First-principles data

zinc-blende GaAs, (110) biaxial strain, ε = -1%
functional: PBE+D3
volume: 23.5 Å³/atom
expt.: unstrained GaAs (F-43m): volume = 22.59 Å³/atom (diffraction)

LiAsSe2 (space group P4/mmm)
functional: PET-MAD-S 1.6 (machine-learned potential)
shear modulus (Hill average): 30.84 GPa
Young's modulus (Hill average): 79.33 GPa
energy relative to the C2/m structure: 141.6 meV/atom
Poisson's ratio (Hill average): 0.286
longitudinal speed of sound in a polycrystal: 4.507 km/s
transverse speed of sound in a polycrystal: 2.467 km/s